DFT results

Q: What does SCAN+rVV10 give for a neutral Ga antisite on the La site (Ga<sub>La</sub>) in MgLaPd<sub>2</sub>Ga (No. 119) (25-atom cell, chemical potentials of the pure elements) (remark: doubtful: it includes the strain energy of another functional's geometry)?
A: The formation energy is 2.6 eV.

Q: What does DFT (r2SCAN) give for Pb<sub>8</sub>Cd<sub>2</sub>SeS<sub>5</sub>Te<sub>4</sub> (No. 8) (remark: doubtful: the cells may differ in a second way, such as a distortion that only some of them made, so their differences needn't come from the stated change)?
A: The ΔH<sub>mix</sub> relative to Pb<sub>4</sub>CdSe<sub>3</sub>Te<sub>2</sub> (R-3m) and Pb<sub>4</sub>CdS<sub>3</sub>Te<sub>2</sub> (R-3m) is -0.659 meV per atom.

Q: What does hybrid DFT (HSE06) give for La<sub>2</sub>SSe<sub>2</sub> (No. 63)?
A: The calculated bandgap is 1.4 eV.

Task: estimate the DFT-PBEsol result for a neutral C self-interstitial (C<sub>i</sub>) in epsilon carbide (Fe<sub>3</sub>C) (C-rich environment, 24 atoms per supercell) (remark: doubtful: the cell's symmetry or starting geometry may have kept it from a lower structure).
Answer: formation energy 1.6 eV

Q: What does TM give for HgZnSeTe(100) (No. 31) (8.5 Å thick layer)?
A: The calculated bandgap is 1.3 eV.

Q: What does DFT-PBEsol give for TaPd5Al4 (P4/mmm)?
A: The near-Fermi-level density of states (DOS, window half-width ≈ 0.2 eV) is 0.441 states/eV per atom, the polycrystalline shear modulus in the Voigt-Reuss-Hill approximation is 66.31 GPa, the isotropic Young's modulus in the Voigt–Reuss–Hill (VRH) scheme is 177.5 GPa, the elastic constant C<sub>11</sub> is 245.8 GPa, the elastic constant C<sub>12</sub> is 137.8 GPa and the elastic constant C<sub>13</sub> is 164.1 GPa.

Task: estimate the DFT-PBEsol result for YbCr<sub>2</sub>Si<sub>2</sub>(100) (No. 139) (5.6 Å thick layer) (remark: doubtful).
Answer: near-Fermi-level density of states (DOS, window half-width ≈ 0.2 eV) 1.262 states/eV per atom, spin polarization around the Fermi energy -10.45 % and largest local magnetic moment (spin contribution) 2.064 Bohr magnetons

Q: What does DFT (r2SCAN) give for In at the Zn position (In<sub>Zn</sub>) in YPdZn (No. 157) (1-in-9 replacement)?
A: The substitution energy E<sub>sub</sub> is -0.4 eV.

Task: estimate the hybrid DFT (HSE06) result for As at the S position (As<sub>S</sub>) (next to 1 In, 2 Mg and 1 Sc) in MgScInS<sub>4</sub> (No. 74) (1-in-16 replacement) (remark: doubtful: a hybrid seldom loses a moment, so this one has probably kept a false state from its start).
Answer: total spin moment per cell 0.000 Bohr magnetons and largest local magnetic moment (spin contribution) 0.000 Bohr magnetons

Q: What does DFT-PBEsol give for LaTiGe3 (P63/mmc)?
A: The lattice parameter a is 6.258 Å and the c-axis lattice parameter is 5.835 Å.
When it is measured, a = 6.3, c = 5.915 Å (powder X-ray diffraction).

Task: estimate the r²SCAN+D3(BJ) result for Y<sub>2</sub>Au<sub>2</sub>Bi(100) (No. 127) (11.8 Å thick layer).
Answer: E<sub>vac</sub> − E<sub>F</sub> 3.6 eV

Task: estimate the WC result for Zn<sub>3</sub>Al<sub>2</sub>S<sub>5</sub>Se (No. 146).
Answer: calculated width of the largest electronic gap close to E<sub>F</sub> 2.216 eV and calculated HOMO-LUMO gap 2.216 eV

Task: estimate the DFT-PBEsol result for the (11-20) surface of HfZrTi2N4 (R-3m) (4.7 Å film).
Answer: surface energy 3.0 J/m2

Q: What does HISS give for Nb<sub>5</sub>CoRu<sub>5</sub>Pt (No. 44)?
A: The calculated bandgap is 0.0 eV.

Task: estimate the HISS result for a (110) film of RuPdGa2 (about 9 Å thick, with In for the outermost Ga).
Answer: E<sub>vac</sub> − E<sub>F</sub> 4.4 eV

Task: estimate the rev-vdW-DF2 result for Zr3GeSi (C2/m).
Answer: near-Fermi-level density of states (DOS, window half-width ≈ 0.4 eV) 0.718 states/eV per atom

Task: estimate the AM05 result for Mo at the Ta position (Mo<sub>Ta</sub>) (site 1 of 2) in TiTaC (No. 160) (1-in-8 replacement).
Answer: near-Fermi-level density of states (DOS, window half-width ≈ 0.4 eV) 0.695 states/eV per atom

Task: estimate the hybrid DFT (HSE06) result for a neutral Au-site vacancy (V<sub>Au</sub>) in NbRuAu (No. 63) (36-atom cell, chemical potentials of the pure elements) (remark: doubtful: it includes the strain energy of another functional's geometry).
Answer: formation energy 1.0 eV

Task: estimate the DFT (r2SCAN) result for Lu<sub>2</sub>AlGaC<sub>2</sub> (No. 6).
Answer: crystal density 8.614 g/cm³, average distance from each atom to its closest neighbor 2.167 Å and average distance d<sub>avg</sub> from Al to the 2 nearest atoms 2.038 Å

Task: estimate the AM05 result for the (100) surface of Rb2PdH4 (I4/mmm) (9.0 Å film) (remark: doubtful: it includes the strain energy of another functional's geometry).
Answer: surface energy 0.2 J/m2

Q: What does MACE-MPA-0 (machine-learned potential) give for a neutral S vacancy (next to 3 Cd and 1 Mg) in Mg2Cd3S5 (Imm2) (30-atom cell, from the pure elements)?
A: The formation energy is 2.9 eV.

Task: estimate the optB88-vdW result for a neutral Sn interstitial in Au3Ag7Sn (P3m1) (33-atom cell).
Answer: near-Fermi-level density of states (DOS, window half-width ≈ 0.4 eV) 0.291 states/eV per atom

Q: What does DFT (r2SCAN) give for Pb<sub>3</sub>CdTe<sub>4</sub>(11-20) (No. 166) (6.7 Å thick layer)?
A: The EA is 4.2 eV.

Q: What does hybrid DFT (HSE06) give for a neutral Al self-interstitial (Al<sub>i</sub>) in In<sub>3</sub>Al<sub>4</sub>P<sub>4</sub>Sb<sub>3</sub> (No. 160) (calculated in a cell of 42 atoms)?
A: The near-Fermi-level density of states (DOS, window half-width ≈ 0.4 eV) is 0.142 states/eV per atom.

Task: estimate the MACE-MPA-0 (machine-learned potential) result for Cu at the In position (Cu<sub>In</sub>) (site 2 of 2) in super-Cmcm indium(III) antimonide (1-in-12 replacement).
Answer: substitution energy E<sub>sub</sub> 0.8 eV

Task: estimate the hybrid DFT (HSE06) result for Ge at the Ga position (Ge<sub>Ga</sub>) in La<sub>2</sub>Cu<sub>2</sub>Ga (No. 127) (1-in-6 replacement).
Answer: near-Fermi-level density of states (DOS, window half-width ≈ 0.4 eV) 0.545 states/eV per atom

Q: What does MS2 give for scheelite-type calcium molybdenum oxide?
A: The calculated bandgap is 3.6 eV.
Measurements on it find a band gap of 3.79 eV (tetragonal scheelite, powder, UV-vis diffuse reflectance).

Q: What does DFT (r2SCAN) give for K2AgCuF6 (I4/mmm)?
A: The lattice parameter a is 5.882 Å and the c-axis lattice parameter is 8.318 Å.

Task: estimate the vdW-DF2 result for Zn<sub>2</sub>Cr<sub>3</sub>GaSe<sub>8</sub> (No. 166) (remark: not the ground state).
Answer: largest local magnetic moment (spin contribution) 2.868 Bohr magnetons

Q: What does r²SCAN+D3(BJ) give for a neutral As antisite on the Ga site (As<sub>Ga</sub>) (site 4 of 8) in Ga<sub>8</sub>As<sub>7</sub>Sb (No. 6) (32-atom cell, chemical potentials of the pure elements) (remark: doubtful: it includes the strain energy of another functional's geometry)?
A: The formation energy is 2.2 eV.

Task: estimate the SevenNet-0 (machine-learned potential) result for La<sub>4</sub>Sn<sub>3</sub>PbO<sub>4</sub> (No. 107).
Answer: bulk elastic modulus 52 GPa

Task: estimate the EAM (force field) result for Pd3Ag4 (Immm).
Answer: bulk elastic modulus 133 GPa